Calculated properties

At the DFT (PBEsol) level, ScIn3AlN5 in No. 44 (+1% biaxial strain parallel to (001)) shows a theoretical bandgap of 0.6 eV. At the HSE06 hybrid DFT level, AlBPSb in No. 6 shows a theoretical bandgap of 0.0 eV. At the evGW@r2SCAN level, trifluorophosphine in No. 40 shows a theoretical bandgap of 11.3 eV. At the DFT (PBEsol) level, Fe3Si4 in No. 12 (AFM, alternating (010) planes) shows a theoretical bandgap of 0.0 eV. At the rVV10 level, CCl4 in I-42m shows a theoretical bandgap of 3.9 eV. At the HSE06+D3(BJ) level, BaPbI in No. 166 shows a theoretical bandgap of 0.0 eV. At the DD-r2SCANH level, Cu3ClI2 in No. 44 shows a theoretical bandgap of 2.7 eV. According to HSE06 hybrid DFT, Pb3O4 in Pbam has a theoretical bandgap of 1.9 eV. In experiments on Pb3O4 (P42/mbc), the band gap is 2.1 eV (powder, optical). At the HISS level, W2FePt9 in No. 123 shows a theoretical bandgap of 0.0 eV. According to HSEsol, RbMoBr6 in No. 166 has a theoretical bandgap of 1.0 eV. At the r2SCAN meta-GGA level, SrHfO3 in Cmcm (+2% uniaxial strain along [100], other dimensions held) shows a theoretical bandgap of 3.9 eV. Measurements on unstrained SrHfO3 (cubic perovskite, Pm-3m) find a band gap of 6.1 eV. At the MS-B86bl level, C11H13ClN2O in No. 2 shows a theoretical bandgap of 3.4 eV. At the SCAN+rVV10 level, Cd2Mg3Te5 in No. 119 shows a theoretical bandgap of 2.0 eV. At the HSE06+D3(BJ) level, ZrNAt in No. 59 shows a theoretical bandgap of 1.6 eV. At the HSE06 hybrid DFT level, RhSn2 in No. 64 (+1% biaxial strain parallel to (010)) shows a theoretical bandgap of 0.0 eV. Experimentally, unstrained RhSn2 (C16, I4/mcm) has a band gap of 0 eV (a metal, no gap). According to HISS, GaB3P2Sb2 in Amm2 has a theoretical bandgap of 0.0 eV.